Simulation summary

As measured, unstrained C34H16 (P21/c) has a volume of 9.23 Å³/atom (100 K, diffraction).
Task: estimate the r²SCAN+rVV10 result for C$_{34}$H$_{16}$ [#14] (-2.25% isotropic strain within the (001) plane).
Answer: volume per atom 8.8 Å^3/atom

Q: What does PBE+U give for CsCoCrO$_{4}$ [#59]?
A: The E$_{f}$ is -1.77 eV per atom.

Task: estimate the HSE result for Nb$_{2}$Co$_{3}$Cu [#166] (+2% isotropic strain within the (10-10) plane).
Answer: calculated VBM–CBM gap 0.00 eV

Task: estimate the GGA-PBEsol result for LaNiAs$_{2}$ [#129] (remark: without LO-TO splitting).
Answer: highest-frequency Γ mode without LO–TO splitting 243 1/cm